[DFT (r2SCAN)] Ag6BiPd3Sn2 in P3m1, trigonal: density ρ = 10.51 g/cm³, mean distance to the closest neighbouring atom = 2.779 angstrom, unit cell dimension a = 4.649 angstrom, lattice parameter c = 11.93 angstrom, d_avg (Pd site to first-shell neighbours) = 2.969 angstrom
[HSE06+D3] C6H6In2Br2Se4 in P-1, triclinic, at 1 gigapascals: density ρ = 3.693 g/cm³, mean distance to the closest neighbouring atom = 1.491 angstrom, d_avg (Br site to first-shell neighbours) = 1.897 angstrom
[DFT (PBEsol)] TiCu2Al in Fm-3m: density ρ = 6.359 g/cm³, mean distance to the closest neighbouring atom = 2.578 angstrom, unit cell dimension a = 5.953 angstrom, average Cu-site bond length (8 nearest neighbors) = 2.578 angstrom [measured: a = 6.024 Å (diffraction)]
[DFT (PBEsol)] Gd2Ni2In in P4/mbm: density ρ = 9.314 g/cm³, mean distance to the closest neighbouring atom = 2.695 angstrom, unit cell dimension a = 7.308 angstrom, lattice parameter c = 3.650 angstrom, d_avg (Ni site to first-shell neighbours) = 2.493 angstrom
[HSE06+D3] CSe2 in P42/mnm, tetragonal: density ρ = 2.637 g/cm³, mean distance to the closest neighbouring atom = 1.686 angstrom, unit cell dimension a = 5.795 angstrom, lattice parameter c = 6.372 angstrom, d_avg (Se site to first-shell neighbours) = 1.686 angstrom
[DFT (PBEsol)] CV in P63/mmc, hexagonal, atoms initially in the NiAs-type arrangement: density ρ = 5.693 g/cm³, mean distance to the closest neighbouring atom = 2.097 angstrom, unit cell dimension a = 2.884 angstrom, lattice parameter c = 5.097 angstrom, shortest distance between vanadium and a neighbouring atom = 2.097 angstrom [measured: CV (face-centred cubic, Fm-3m): density = 5.77 g/cm³]
[DFT (PBEsol)] Mg4NiRhFe2Sb4 in I222: density ρ = 6.411 g/cm³, mean distance to the closest neighbouring atom = 2.643 angstrom, unit cell dimension a = 5.900 angstrom, cell length b = 6.037 angstrom, lattice parameter c = 12.47 angstrom, average Fe-site bond length (12 nearest neighbors) = 2.790 angstrom
[HSE06+D3] C17Fe5O16Pd in P-1, triclinic: density ρ = 2.418 g/cm³, mean distance to the closest neighbouring atom = 1.264 angstrom, unit cell dimension a = 9.077 angstrom, cell length b = 9.358 angstrom, lattice parameter c = 15.20 angstrom, average Pd-site bond length (3 nearest neighbors) = 2.041 angstrom
[DFT (r2SCAN)] AuS3ScSn in Cmcm, orthorhombic: density ρ = 5.635 g/cm³, mean distance to the closest neighbouring atom = 2.481 angstrom, unit cell dimension a = 3.828 angstrom, cell length b = 14.03 angstrom, lattice parameter c = 10.03 angstrom, average Sc-site bond length (6 nearest neighbors) = 2.607 angstrom
[DFT (r2SCAN)] Nb3ReSn4W4 in Amm2, orthorhombic: density ρ = 11.95 g/cm³, mean distance to the closest neighbouring atom = 2.772 angstrom, unit cell dimension a = 4.584 angstrom, cell length b = 4.587 angstrom, lattice parameter c = 22.15 angstrom, average Nb-site bond length (13 nearest neighbors) = 2.981 angstrom
[DFT (PBEsol)] BiMnNa in P4/nmm, tetragonal: density ρ = 5.973 g/cm³, mean distance to the closest neighbouring atom = 2.913 angstrom, unit cell dimension a = 4.670 angstrom, lattice parameter c = 7.313 angstrom, average Na-site bond length (10 nearest neighbors) = 3.318 angstrom [measured: a = 4.527, c = 7.672 Å (powder, 16 K, neutron diffraction)]
[DFT (PBEsol)] Co2FePd5 in Cmmm, orthorhombic: density ρ = 10.97 g/cm³, mean distance to the closest neighbouring atom = 2.621 angstrom, unit cell dimension a = 7.530 angstrom, cell length b = 7.587 angstrom, lattice parameter c = 3.738 angstrom, average Pd-site bond length (12 nearest neighbors) = 2.668 angstrom